According to PBE, orthorhombic FeCo7 in No. 35 (uniaxially strained by +1% along [010]) has a volume of 11 Å3/atom.

According to optB88-vdW, 2H-tungsten diselenide in No. 194 has a volume of 21 Å3/atom. Experimentally, WSe2 (P63/mmc) has a volume of 20.15 Å³/atom (diffraction).

According to PBEsol, tetragonal Li5AgO2S in No. 123 has a volume of 13 Å3/atom.

According to PBEsol, hexagonal TaVN2 in No. 174 has a volume of 10 Å3/atom.

According to PET-MAD-S 1.6 (machine-learned potential), trigonal PtCu in No. 156 has a volume of 14 Å3/atom.

According to PBEsol, Zn3InGaO6 in R3m (+1.2% biaxial strain in the (0001) plane) has a volume of 12 Å3/atom.

According to revPBE, θ-dinickel silicide in No. 194 (pressurized to 10 GPa) has a volume of 11 Å3/atom. As measured, Ni2Si (P63/mmc) at ambient pressure has a volume of 10.22 Å³/atom (diffraction).

According to PET-OMAD-S (machine-learned potential), orthorhombic PtNiSi2 in No. 26 (pressurized to 15 GPa) has a volume of 12 Å3/atom.

At the PBE+D3(BJ) level, trigonal Ti4S5Se3 in No. 156 (P3m1 site ordering, fraction of unlike pairs = 25%) shows a volume of 19 Å3/atom.

At the PET-OMat-S+D3(BJ) (machine-learned potential) level, cubic Na3BiSe3 in No. 198 (pressurized to 0.5 GPa) shows a volume of 24 Å3/atom.

At the SevenNet-l3i5 (machine-learned potential) level, 8H-zinc sulphide (+2% equibiaxial strain in (0001)) shows a volume of 21 Å3/atom. When unstrained ZnS (8-layer polytype, P63mc) is measured, the volume is 19.71 Å³/atom (diffraction).

At the PBE level, In5GaAs6 in Cm (+3.6% biaxial strain in the (001) plane) shows a volume of 30 Å3/atom.

At the PBEsol level, monoclinic GeSiO4 in No. 12 shows a volume of 10 Å3/atom.

According to SevenNet-0 (machine-learned potential), tetragonal Ti2Nb2Co5Ni in No. 123 (uniaxially strained by +1.5% along [110]) has a volume of 13 Å3/atom.

At the PBE level, orthorhombic Zn2NBr in No. 62 (-2.4% equibiaxial strain in (100)) shows a volume of 18 Å3/atom.

According to MACE-MPA-0 (machine-learned potential), cubic Cu3AsS4 in No. 215 has a volume of 23 Å3/atom. In the lab, Cu3AsS4 (Pmn21) shows a volume of 18.46 Å³/atom (diffraction).

At the PBEsol level, cubic niobium monoxide in No. 221 shows a volume of 12 Å3/atom. Experimentally, NbO (Pm-3m) has a volume of 12.44 Å³/atom (diffraction).

At the EAM (force field) level, Ta3Co8Al in C2/m (at 3 GPa) shows a volume of 12 Å3/atom.

At the SevenNet-0 (machine-learned potential) level, orthorhombic Mg2Zn3O5 in No. 44 (-3% equibiaxial strain in (010)) shows a volume of 12 Å3/atom.

According to PBEsol, rhombohedral Ga4Cl7 in No. 166 (pressurized to 6 GPa) has a volume of 21 Å3/atom.

At the PBEsol level, Fe5CoPtNi in P4/mmm (-0.8% uniaxial strain along [010]) shows a volume of 12 Å3/atom.

At the MACE-MPA-0 (machine-learned potential) level, monoclinic ScIn4GaN6 in No. 12 (-0.8% equibiaxial strain in (001)) shows a volume of 12 Å3/atom.

At the SevenNet-l3i5 (machine-learned potential) level, trigonal Hg3S2Se in No. 156 shows a volume of 28 Å3/atom.

According to PBEsol, monoclinic BaSnP2O8 in No. 12 (uniaxially strained by +1.6% along [001]) has a volume of 14 Å3/atom. In experiments on unstrained BaSnP2O8 (C2/m), the volume is 14.13 Å³/atom (293 K, diffraction).

At the PET-OMAD-S (machine-learned potential) level, cubic W4GaS8 in No. 216 shows a volume of 17 Å3/atom.

At the PBE level, rock salt lithium chloride in No. 225 (+2% equibiaxial strain in (001)) shows a volume of 18 Å3/atom. In experiments on unstrained LiCl (Fm-3m), the volume is 17.00 Å³/atom (diffraction).

At the PET-MAD-S 1.6+D3(BJ) (machine-learned potential) level, AgBiF4 in R-3m shows a volume of 15 Å3/atom.

At the PBE level, rhombohedral trinickel diselenide in No. 155 shows a volume of 15 Å3/atom. Experimentally, Ni3Se2 (R32) has a volume of 15.21 Å³/atom (diffraction).

At the MACE-MPA-0 (machine-learned potential) level, monoclinic PbGeSi10 in No. 8 shows a volume of 22 Å3/atom.

According to PBEsol, rhombohedral Sn2Pb2CGe3 in No. 160 has a volume of 27 Å3/atom.

At the PET-OMat-S (machine-learned potential) level, trigonal NiCuIn3 in No. 156 shows a volume of 19 Å3/atom.

At the PBE level, monoclinic ZrPbSi2Ge4 in No. 6 shows a volume of 23 Å3/atom.